Calculated properties

According to r²SCAN+D3, CaIrO3 (Cmcm) has a lattice parameter along the a axis of 3.162 Å, a unit cell dimension b of 9.728 Å and a c-axis length of 7.269 Å. When it is measured, a = 3.135, b = 9.876, c = 7.295 Å (2 K, diffraction, on the paper's own axes).